Calculated properties

rev-vdW-DF2 run on Ag2CuTaTe4 in #111, at 3 GPa finished: volume = 28.1 Å³ per atom
r²SCAN run on CsRb2At3 in #164, -0.5% (0001) biaxial strain finished: volume = 56.9 Å³ per atom
LAK run on CsCl-type RuSi in Pm-3m finished: volume = 12.6 Å³ per atom
r²SCAN run on BaSeBr in #71 finished: volume = 37.0 Å³ per atom
MS-PBEl run on Zr2N in #136 finished: volume = 16.2 Å³ per atom
MS2 run on AlB2N2P in I-4m2 finished: volume = 9.3 Å³ per atom
HSE run on MnTe5 in #10 finished: volume = 31.3 Å³ per atom
LDA run on chalcopyrite CuGaSe2 in #122 finished: volume = 20.8 Å³ per atom; vs experiment: volume 21.76 Å³/atom (293 K, diffraction)
GGA-PBEsol run on HfNb2TiC4 in P2/m finished: volume = 11.0 Å³ per atom
r²SCAN+SOC run on V2Ag in Fmmm finished: volume = 14.6 Å³ per atom
PET-MAD-S 1.6 (machine-learned potential) run on FrTl2NbS4 in #121 finished: volume = 32.5 Å³ per atom
SG4 run on InBPSb in #160 finished: volume = 20.4 Å³ per atom
r²SCAN run on V2AlC in #166 finished: volume = 12.1 Å³ per atom
r²SCAN run on Rb4CdP2 in #166 finished: volume = 40.6 Å³ per atom
HISS run on Ga3B2NP4 in #160 finished: volume = 14.6 Å³ per atom
HISS+SOC run on MgHgSn2As4 in #82 finished: volume = 27.4 Å³ per atom
LDA run on InTaO4 in #12 finished: volume = 14.0 Å³ per atom; vs experiment: InTaO4 (P2/c): volume 11.98 Å³/atom (diffraction)
GFN1-xTB (tight binding) run on Al5P2As3 in I-4m2, -1% biaxial strain in the (110) plane finished: volume = 21.3 Å³ per atom
GFN1-xTB (tight binding) run on GaAl2P2As in #119, uniaxial [110] strain of +1.5% finished: volume = 21.9 Å³ per atom
LDA run on Zr3Sb in #221 finished: volume = 21.0 Å³ per atom
r²SCAN run on Ag2CuRu in #119 finished: volume = 15.2 Å³ per atom
LDA run on InAl3Se4 in #186, at 4.5 GPa finished: volume = 22.5 Å³ per atom
BEEF-vdW run on HfSnO4 in #88 finished: volume = 11.7 Å³ per atom
BEEF-vdW run on TaTiW8 in #2 finished: volume = 16.3 Å³ per atom
MACE-MPA-0+D3(BJ) (machine-learned potential) run on Pb2SbAsO4I2 in #38 finished: volume = 21.1 Å³ per atom
HSE run on Zr2Se in P63/mmc, +1% biaxial strain in the (11-20) plane finished: volume = 21.8 Å³ per atom; vs experiment: unstrained Zr2Se (Pnnm): volume 19.98 Å³/atom (diffraction)
r²SCAN+rVV10 run on TaWSe2Te2 in P3m1 finished: volume = 24.0 Å³ per atom
LDA run on zinc-blende CdS in F-43m, +2% uniaxial strain along [001] finished: volume = 24.5 Å³ per atom; vs experiment: unstrained CdS (F-43m): volume 24.81 Å³/atom (diffraction)
LDA run on ZrSn2S5Se in #8 finished: volume = 22.4 Å³ per atom
HSE run on Sc3CdGa2 in P4/mmm finished: volume = 19.8 Å³ per atom
HSEsol+SOC run on BaIn2 in #194 finished: volume = 31.4 Å³ per atom
r²SCAN+SOC run on TaN in #189, at 2 GPa finished: volume = 11.3 Å³ per atom; vs experiment: TaN (P-62m) at ambient pressure: volume 11.34 Å³/atom (diffraction)